W3Co8Al (R3m) (on the lattice of Nb3Co8Al) was studied in GGA-PBE, where its theoretical energy band gap equals 0.00 eV.
rhombohedral InGaAl2O6 (No. 146) (+2% [0001] uniaxial strain) was studied in RPBE, where its energy difference ΔE with respect to the unstrained lattice equals 3.441 meV atom⁻¹ and its uniaxial stress σ (positive in tension) equals 5.314 GPa.
Within PBE+D3(BJ), VW2NbS8 (P3m1) (+1.5% biaxial strain in the (0001) plane) is found to have a largest local magnetic moment (spin contribution) of 0.804 μB, an energy difference ΔE with respect to the unstrained lattice of 6.172 meV atom⁻¹ and an average in-plane normal stress (+ tensile, − compressive) of 3.858 GPa.
Within HSE03, trigonal GeBi3SbS7 (No. 156) is found to have a theoretical energy band gap of 0.89 eV.
Within RPBE, orthorhombic Li3BiO4 (No. 31) (remark: without LO-TO splitting) is found to have a maximum zone-center phonon frequency (no LO-TO splitting) of 581 cm⁻¹.
Within GGA-PBEsol, tetragonal Ba2SrHf3O9 (No. 123) is found to have a theoretical energy band gap of 3.55 eV.
Within revPBE, trigonal InAlN2 (No. 156) ((0001)-plane biaxial strain: +1%, cell clamped out of plane) is found to have a theoretical energy band gap of 0.86 eV. Measurements on Al0.5In0.5N (alloy, wurtzite, P63mc) find an optical gap of 2.56 eV (film, sputtered on sapphire, degenerate n-type 10^20-10^21 cm-3, Burstein-Moss shifted).
Within r²SCAN, AuAgSn3 (C2) (+4.5% uniaxial strain along [100]) is found to have a V/N of 23.8 A^3/atom.
tetragonal SrTiO3 (No. 99) ((001)-plane biaxial strain: +1.6%, cell clamped out of plane) was studied in rigid-ion Morse (force field) (remark: doubtful), where its min. optical phonon freq. at Γ (imag. as negative) equals 156.1 cm⁻¹.
Within GGA-PBEsol, cubic Cs2RbAsBr6 (No. 225) ((001) plane strained biaxially by +1%) is found to have a reciprocal of the direction-averaged inverse hole effective mass of 1.042 m₀, an energy difference ΔE with respect to the unstrained lattice of 0.841 meV atom⁻¹ and an average in-plane normal stress (+ tensile, − compressive) of 0.380 GPa.
Within DFT-LDA, cubic Ba2ZrTiO6 (No. 225) (at 2.5 gigapascals) is found to have an electron band mass of 0.59 m₀.
Within WC, tetragonal TlLi3H8N4 (No. 82) (remark: doubtful: it includes the strain energy of another functional's geometry) is found to have a formation enthalpy of -0.38 eV/atom.
monoclinic ZrHfSiO6 (No. 3) (at 2 gigapascals) was studied in GGA-PBEsol, where its longest O bond length in the first coordination shell equals 1.939 angstrom and its relative volume variation equals -2.370 %.
orthorhombic TiGeO4 (No. 65) ((010) plane strained biaxially by +1%) was studied in GGA-PBEsol, where its a-axis length equals 6.463 angstrom, its lattice constant b equals 6.412 angstrom, its c lattice constant equals 2.925 angstrom, its mass density equals 5.054 g/cm^3, its mean nearest-neighbour distance equals 1.925 angstrom and its smallest first-neighbour distance of oxygen equals 1.905 angstrom.
Within GGA-PBEsol, fluorite-type CoSi2 (No. 225) ((001) plane strained biaxially by -1.5%) (remark: without LO-TO splitting) is found to have a maximum zone-center phonon frequency (no LO-TO splitting) of 361 cm⁻¹.
Within BLYP, wurtzite GaP (P63mc) is found to have a bulk modulus of 65 GPa. As measured, GaP (F-43m) has a bulk modulus of 88.7 GPa.
TaNbCN (P4/mmm) was studied in WC, where its electronic density of states near the Fermi level (within about 0.2 eV) equals 0.405 states/eV per atom and its mean Fermi velocity ⟨v_F⟩ equals 8.334 10⁵ m/s.
Within DFT-LDA, t-ZrO2 (fixed SnO2 cell) is found to have a reciprocal of the direction-averaged inverse hole effective mass of 1.176 m₀.
Within PET-OMat-S (machine-learned potential), CuPt-ordered Ga2PAs (No. 160) ((11-20) plane strained biaxially by -0.75%) is found to have a min. optical phonon freq. at Γ (imag. as negative) of 62.16 cm⁻¹.
Within PET-OMat-S (machine-learned potential), wurtzite GaN (P63mc) (+1% biaxial strain in the (0001) plane) is found to have an energy difference ΔE with respect to the unstrained lattice of 3.017 meV atom⁻¹ and an average in-plane normal stress (+ tensile, − compressive) of 4.039 GPa.
orthorhombic Hf3MoN4 (No. 65) was studied in PW91, where its electronic density of states near the Fermi level (within about 0.2 eV) equals 0.272 states/eV per atom.
HfTaSe4 (P-3m1) was studied in rev-vdW-DF2, where its electronic density of states near the Fermi level (within about 0.2 eV) equals 0.399 states/eV per atom.
gamma-Mg2GeO4 ((110) plane strained biaxially by -1%) was studied in HSE06@PBE, where its theoretical minimum direct band gap equals 5.177 eV. In the lab, Mg2GeO4 (spinel, Fd-3m) shows an optical gap of 5.1 eV (film, spectroscopic ellipsometry).
Within TASK, B3Sb2As (Imm2) is found to have an electron band mass of 0.28 m₀.